GGA-PBE gives rhombohedral CuAlO₂ [R3m, rhombohedral] (at 4.5 GPa) a computed energy gap of 0.95 eV.
GGA-PBE predicts that tetragonal Ba₂TiSnO₆ [P4/mmm, tetragonal] (+1.2% uniaxial strain along [001]) has a cell parameter a of 4.097 Å, a cell length c of 8.280 Å, a theoretical density of 6.418 g/cm^3, a mean nearest-neighbour (NN) spacing of 2.195 Å, a minimum distance from O to its nearest neighbors of 1.992 Å and a longest O bond length in the first coordination shell of 2.148 Å.
MACE-MPA-0+D3(BJ) (machine-learned potential) predicts that a sheet of WMoS4 (-0.5% biaxial strain in its plane) has a frequency of the lowest Γ-point optical mode (negative values denote imaginary frequencies) of 133.6 cm^-1.
TPSS predicts that NbN [Fm-3m] (remark: doubtful: the pseudopotential, basis or grid may have caused an error) has a cell volume per atom of 11.1 Å3/atom. Experiment gives it a volume of 10.52 Å³/atom (diffraction).
MACE-MPA-0 (machine-learned potential) predicts that cubic V₆PtSi [Pm-3, cubic] has a cell volume per atom of 13.3 Å3/atom.
PBE+D3(BJ) gives trigonal TiSSe [P3m1, trigonal] (on the lattice of ZrSSe) a computed energy gap of 0.21 eV.
GW (G0W0@PBE) gives rock-salt CdS [Fm-3m, cubic] a computed energy gap of 0.91 eV. When CdS (wurtzite, zincblende) is measured, the band gap is 2.42 eV (300 K, direct).
GGA-PBE predicts that trigonal In₃GaN₂As₂ [P3m1, trigonal] has a formation enthalpy of -0.01 eV/atom.
PET-OMat-S (machine-learned potential) predicts that monoclinic BaCuB₂O₅ [C2, monoclinic] has a cell volume per atom of 13.7 Å3/atom. As measured, it has a volume of 13.04 Å³/atom (diffraction).
PET-OMAD-S (machine-learned potential) predicts that cubic Ga₄Sb₃P [P-43m, cubic] (remark: without LO-TO splitting) has a highest phonon wavenumber at q = 0 (without LO–TO splitting) of 306 cm^-1.
GGA-PBE predicts that monoclinic MoCrB₈ [C2/m, monoclinic] (at 3 GPa) has a longest Mo bond length in the first coordination shell of 2.304 Å and a volume strain εV of -1.089 %.
GGA-PBE gives trigonal In₅AlN₆ [P3m1, trigonal] (+0.75% biaxial strain in the (0001) plane) a strain perpendicular to the (0001) plane of -0.513 %.
PET-OMat-S (machine-learned potential) gives monoclinic Zn₂CdHgTe₄ [Cm, monoclinic] a formation enthalpy of -0.38 eV/atom.
GGA-PBEsol gives half-Heusler ZrCoBi (+1.5% uniaxial strain along [110], other dimensions held) an E_strain of 2.822 meV per atom and a uniaxial stress σ (positive in tension) of 3.168 GPa.
LDA predicts that an isolated sheet of WVS₂Te₂ (remark: doubtful) has a vacuum work function of 4.91 eV.
GGA-PBEsol gives cubic FeCoPt₂ [Fm-3m, cubic] (remark: not the ground state) a cell volume per atom of 13.3 Å3/atom.